Calculated properties

InTaO4 (indium tantalate) (space group Cmmm, orthorhombic) by PET-MAD-S 1.6 (machine-learned potential) → cell volume per atom 12.3 Å3/atom [expt.: InTaO4 (P2/c): volume 11.98 Å³/atom (diffraction)]
rhombohedral perovskite cesium germanium tribromide by PBEsol+D3(BJ) (remark: doubtful: this method may have relaxed the cell to another structure than the given one) → cell volume per atom 31.3 Å3/atom